First-principles data

Crystal & Space group & Case & Theory & Result & observed \\
\hline
Ga3 O6 Sc1 & Cm, monoclinic & - & PBEsol & cell volume per atom 10.6 Å³/atom & - \\
hexagonal molybdenum phosphide & - & (11$\bar{2}$0) facet, 8.1 Å film & PBE & E$_{surf}$ 2.40 J m-2 & - \\
ordered PbS$_{0.5}$Se$_{0.5}$ & R$\bar{3}$m, rhombohedral & (11$\bar{2}$0) facet, 8.6 Å film & LDA & calculated lowest direct band-gap energy E$_{dir}$ 1.237 eV & bulk PbS0.5Se0.5 (alloy, Fm-3m): band gap = 0.33 eV (300 K) \\
silica & Cc, monoclinic & - & HSE06@PBE & calculated lowest direct band-gap energy E$_{dir}$ 7.423 eV & SiO2 (P42/mnm): optical gap = 8.75 eV (single crystal, 290 K, optical absorption threshold) \\
B4 Fe2 Mo1 & Immm, orthorhombic & - & r2SCAN & D(E) averaged from about 0.2 eV below to about 0.2 eV above E$_F$ 0.402 states/eV per atom; spin polarisation near the Fermi level -44.58 %; highest spin moment of any atom 1.185 Bohr magnetons & - \\
C8 Nb1 Si4 Ta3 & I$\bar{4}$m2, tetragonal & neutral missing silicon atom, 32-atom cell & PBEsol & D(E) averaged from about 0.4 eV below to about 0.4 eV above E$_F$ 0.361 states/eV per atom & - \\
Cr1 Mn3 O8 & R$\bar{3}$m, rhombohedral & free-standing 2D crystal, 1 layer & PBE+D3(BJ) & electron work function 7.16 eV & - \\
Cl4 Cs6 O1 & R$\bar{3}$c, rhombohedral & - & SevenNet-0 (machine-learned potential) & formation energy from the elements -1.76 eV per atom & - \\